First-principles data

According to HSE12s, trigonal In₇Sb₂ in No. 162 has a theoretical band-gap energy of 0.00 eV.
According to PET-OMat-S (machine-learned potential), tetragonal La₂InTe in No. 123 has an atomic volume of 34.9 Å³ per atom.
At the LDA level, tetragonal AgNi₄Zn₅ in No. 123 shows a density of electronic states g(E) within roughly 0.2 eV on either side of the Fermi level of 0.371 states/eV per atom.
At the HSE06 level, D022 vanadium trialuminide (strained +6.75% in shear between [100] and [001]) shows a density of electronic states g(E) within roughly 0.2 eV on either side of the Fermi level of 0.142 states/eV per atom, an E_strain of 23.36 meV atom⁻¹ and a σ_shear of 7.748 GPa.
When unstrained Mn2CoGa (F-43m) is measured, the saturation moment per atom is 0.495 μB (polycrystal, 5 K, SQUID). At the AM05 level, Mn2CoGa in F-43m (+2.4% biaxial strain in the (001) plane) shows a magnetic moment per atom of 1.72 μB/atom.
At the SOGGA level, orthorhombic TiPd₂ in No. 69 shows a density of electronic states g(E) within roughly 0.4 eV on either side of the Fermi level of 0.641 states/eV per atom.
At the PET-MAD-S 1.6 (machine-learned potential) level, CaCu2InS4 in I-42m shows an atomic volume of 20.3 Å³ per atom.
At the AFQMC level, MgC2 in P42/mnm shows a cohesion energy of 5.307 eV atom⁻¹.